First-principles data

| compound | space group | functional | unit cell dimension a [angstrom] | lattice constant c [angstrom] | experiment |
|---|---|---|---|---|---|
| Na3Sn2ClF6 | R-3c, No. 167 | DFT-r2SCAN | 5.734 | 42.890 | a = 5.741, c = 43.503 Å (296 K, X-ray diffraction) |